Ti<sub>2</sub>Te<sub>3</sub> [C2/m]
functional: r²SCAN+rVV10
G-modulus: 36 GPa
E: 88 GPa

HfAgSn<sub>2</sub> [P4/nmm]
functional: r2SCAN
atomic volume: 21.3 Å³/atom

MnO<sub>2</sub> (manganese dioxide) [Pbcn]
functional: r²SCAN+U+rVV10
maximum local magnetic moment: 2.50 μ_B
saturation magnetic polarisation J<sub>s</sub>: 0.00 T
magnetic energy difference ΔE = E<sub>other</sub> − E<sub>FM</sub> (lowest-energy other order): -15 meV per magnetic atom
expt.: MnO2 (rutile, P42/mnm): ordered moment 2.34 μB (for Mn, neutron scattering)

YCr [Pbcm]
functional: r2SCAN
atomic volume: 23.5 Å³/atom

TaMnFe<sub>3</sub>Ge(10-10) surface [P6<sub>3</sub>mc]
functional: r²SCAN+rVV10
WF: 4.65 eV

layered α-lithium aluminate
functional: G₀W₀@r²SCAN
computed smallest direct gap from G0W0 with spin-orbit coupling: 10.21 eV
computed difference between the direct and fundamental band gaps (G0W0+SOC): 0.11 eV

Cu3AsP [P42/nmc]
functional: r²SCAN+rVV10
net magnetization: 0.00 μB/atom

LiSc2CuGaH [P4/nmm]
functional: r2SCAN
heat of formation: -0.46 eV atom⁻¹